First-principles data

PBEsol gives ZrSiC2 (R3m) a mean atomic volume of 13.1 Å3/atom.
r2SCAN predicts that Ga (Cmce) has a theoretical bandgap of 0.00 eV. Experimentally, Ga (Cmce) has a band gap of 0 eV (a metal, no gap).
r2SCAN gives antifluorite Ir2P a mean atomic volume of 14.3 Å3/atom. Experiment gives it a volume of 14.19 Å³/atom (diffraction).
GFN1-xTB (tight binding) gives ordered Ge0.25Si0.75C (Cm) (biaxially strained by -2% in the (001) plane) a mean atomic volume of 11.5 Å3/atom.
LDA predicts that GaSc5N6 (P-6m2) (+3% strain applied along the [0001] axis) has a theoretical bandgap of 0.91 eV.
PBEsol gives MgZnTe2 (P3m1) a lowest optical phonon frequency at Γ (imaginary shown as negative) of 35.57 1/cm.
r2SCAN predicts that δ′-NbN (P63/mmc) has a density of 8.217 g/cm3, a mean distance to the closest neighbouring atom of 2.232 Å, a unit-cell edge length a of 2.922 Å, a c-axis length of 5.842 Å and a shortest Nb nearest-neighbor distance of 2.232 Å. As measured, NbN (P63/mmc) has a = 2.967, c = 5.547 Å (δ', anti-NiAs type). As measured, NbN (δ, cubic, Fm-3m) has a density of 8.3 g/cm³.
PBE predicts that Sr2TiRuO6 (I4/m) (remark: doubtful: it includes the strain energy of another functional's geometry) has a formation enthalpy of -2.69 eV atom⁻¹.